DFT results

PaCl4 [I41/amd, no. 141], in the PaBr4 lattice by DFT-r2SCAN => largest spin moment on one atom 0.951 μB
InGaSe2 [P4/mmm, no. 123], (001) biaxial strain, ε = +3% by PET-OMAD-S (machine-learned potential) => energy relative to the unstrained cell 10.09 meV/atom, mean in-plane stress, positive in tension 2.273 GPa
W2IrPt [Pmm2, no. 25], (100) biaxial strain, ε = -2.25% by DFT-r2SCAN => volume 15 Å³ per atom
Zn2ScAl3O8 [Cm, no. 8], in the Zn2GaAl3O8 lattice by DFT-PBEsol => mean distance to the nearest neighbour 1.882 Å, mean distance from the Sc site to its 5 nearest neighbours 1.961 Å
Ge5Si3 [P3m1] by GW (G0W0 from PBEsol) => calculated band gap 0.8 eV
cubic perovskite BaNbO3 [Pm-3m], -1% biaxial strain in the (001) plane by DFT-PBEsol => volume 13 Å³ per atom; vs experimental value: unstrained BaNbO3 (Pm-3m): volume = 13.18 Å³/atom (diffraction)
NbMoSSe3 [P3m1] by DFT (LDA) => density of states within about 0.2 eV of the Fermi level 0.457 states/eV per atom
MgCdSn2Se4 [Cmmm, no. 65], ε_[001] = -0.8%, uniaxial by SevenNet-l3i5 (machine-learned potential) => energy relative to the unstrained cell 0.266 meV/atom, uniaxial stress, positive in tension -0.425 GPa